1. CuInSi2As4 (I-42m): DFT-r2SCAN ΔH_f -0.1 eV/atom
2. LiCaGaN2 (P21/c): DFT-r2SCAN average lattice thermal conductivity κ_L at room temperature without isotope scattering (Boltzmann transport equation, r2SCAN) 8.19 W/(m K), Γ_4ph/Γ_total of heat-carrying phonons at room temperature (r2SCAN, BTE) 5 %
3. BaCdAsH (P3m1): DFT-r2SCAN net spin moment 0.0 μ_B/atom
4. Ba2CdWO6 (I4/m): DFT-HSE06 ΔH_f -2.4 eV/atom
5. KGa2I3Br4 (P-1): r²SCAN+rVV10 ρ_calc 4.03 g/cc, signed distance to the hull of all other phases (positive above) 16 meV atom⁻¹, cohesive energy (E_coh) 2.74 eV/atom
6. zinc-blende beryllium monoxide: PBEsol, fully quasi-harmonic average linear CTE at room temperature from full quasi-harmonic PBEsol calculations 4.9 ppm/°C [experiment: BeO (P63mc): linear thermal expansion coefficient = 7.5 10⁻⁶/K (100% pure)]
7. RbGeBrCl2 (Pna2_1): DFT-r2SCAN ρ_calc 3.18 g/cc, signed distance to the hull of all other phases (positive above) 29 meV atom⁻¹, cohesive energy (E_coh) 3.09 eV/atom
8. orthorhombic ferrous disulfide, temperature: 300, grain: 50: DFT-r2SCAN lattice thermal conductivity along the most conductive direction at room temperature (BTE, r2SCAN) 75.00 W/(m K), lattice contribution to the thermal conductivity along the least conducting axis at room temperature, calculated by solving the BTE with the r²SCAN functional 48.60 W/(m K), lattice thermal conductivity anisotropy ratio κ_max/κ_min at room temperature (BTE, r2SCAN) 1.54, average lattice thermal conductivity κ_L at room temperature without isotope scattering (Boltzmann transport equation, r2SCAN) 64.07 W/(m K), average phonon linewidth-to-frequency ratio at room temperature from the Boltzmann transport equation with r2SCAN 0.2 %, relative coherence contribution to the lattice thermal conductivity at room temperature (BTE, r2SCAN) 0.0 %
9. Cu2InCrS4 (Pm): DFT-r2SCAN ρ_calc 4.88 g/cc, signed distance to the hull of all other phases (positive above) 71 meV atom⁻¹, cohesive energy (E_coh) 3.83 eV/atom
10. Sr3CdZn5O9 (Cc): r²SCAN, of the electrons alone, at long wavelengths optical refractive index 1.972, optical birefringence 0.026
11. ferroelectric lithium metatantalate: GW (G0W0 from r²SCAN) calculated bandgap 5.9 eV [experiment: band gap = 4.8 eV (powder, UV-vis diffuse reflectance)]
12. MgSnP2 (Pmc21): DFT-r2SCAN ρ_calc 3.40 g/cc, signed distance to the hull of all other phases (positive above) 12 meV atom⁻¹, cohesive energy (E_coh) 3.34 eV/atom